## CsPbSb (P6_3mc)
DFT-PBEsol results
theoretical band gap: 0.52 eV

## HfTiTe6 (Pm)
HSE12s+SOC results
theoretical band gap: 0.00 eV

## wurtzite cadmium(II) sulfide
DFT-HSE06 results
theoretical band gap: 2.22 eV
expt.: band gap 2.4 eV (bulk)

## antimony(III) phosphate (SbPO4) (Cmcm)
GW (G0W0 from PBEsol) results
theoretical band gap: 5.44 eV

## InRbSe (Cmcm)
DFT-HSE06 results
theoretical band gap: 0.41 eV

## L12 GeNi3 (Pm-3m)
rSCAN results
theoretical band gap: 0.00 eV

## AlInN4Sc2 (R-3m), ε_[0001] = -1%, uniaxial
HLE17 results
theoretical band gap: 1.76 eV

## cadmium(II) oxide (CdO) (P3m1)
PBE0 results
theoretical band gap: 1.66 eV
expt.: CdO (Fm-3m): optical gap 2.5 eV (direct)

## Pb4SeTe3 (Cmmm)
revTPSS results
theoretical band gap: 0.55 eV

## Cs2PuBr6 (P-3m1)
HSE06+SOC results
theoretical band gap: 2.22 eV

## Hf3Mo (Immm)
DFT (LDA) results
theoretical band gap: 0.00 eV

## NaPt3B (P6/mmm)
DFT-HSE06 results
theoretical band gap: 0.00 eV

## SSbScSeTe (Cm)
HSE06+D3(BJ) results
theoretical band gap: 0.94 eV

## LiSe2Zr (P-3m1)
HSEsol results
theoretical band gap: 0.00 eV

## ε-tricobalt nitride, -1.5% equibiaxial strain in (11-20)
HISS results
remark: doubtful: the cell isn't fully relaxed
theoretical band gap: 0.00 eV

## NbP2Ti (R3m)
DFT-HSE06 results
theoretical band gap: 0.00 eV

## Ba3Ca3O18Sr2Ta4 (P-6)
DD-PBE0+SOC results
theoretical band gap: 6.42 eV

## LaPd2Sb (R-3m)
DFT-HSE06 results
theoretical band gap: 0.00 eV

## β-NaFeO2-type magnesium silicon nitride, +0.75% equibiaxial strain in (100)
DFT (LDA) results
theoretical band gap: 4.25 eV
expt.: unstrained MgSiN2 (Pna21): band gap 5.6 eV (X-ray emission and absorption)

## AsB2N (P-4m2)
GFN1-xTB (tight binding) results
theoretical band gap: 2.05 eV

## PdSO4 (C2/c)
DFT-HSE06 results
theoretical band gap: 3.22 eV

## SnPtS4 (Imma)
GW (G0W0 from r2SCAN) results
theoretical band gap: 1.74 eV

## Li2Nb2SSe3 (P3m1), ε_[11-20] = +3%, uniaxial
optB88-vdW results
theoretical band gap: 0.62 eV

## Ag2MgO2Se2Sr2 (I4/mmm)
MN15 results
theoretical band gap: 3.40 eV

## cubic perovskite CsCaBr3 (Pm-3m), +1% uniaxial strain along [001]
DFT (LDA) results
theoretical band gap: 4.11 eV

## Li2PbSe3Sn (Cm)
optB88-vdW results
theoretical band gap: 0.40 eV

## CoIn2Cu (P4/mmm)
DFT-HSE06 results
remark: not the ground state; doubtful: it relaxed to a cell whose proportions differ from the given one's by over 8%
theoretical band gap: 0.00 eV

## CdHg6S7 (R3m)
PBEsol0 results
theoretical band gap: 1.06 eV

## Sr2MgZn (P4mm)
r2SCAN+SOC results
theoretical band gap: 0.00 eV

## Al2Ga2N3P (Cm)
DFT (LDA) results
theoretical band gap: 0.00 eV

## Ga5P3As2 (I-4m2)
DFT (LDA) results
theoretical band gap: 1.19 eV
expt.: GaAs0.4P0.6 (alloy, F-43m): band gap 2.1 eV (300 K)

## InHOSe (P21/m), on the lattice of LuHOSe
DFT-PBEsol results
theoretical band gap: 0.00 eV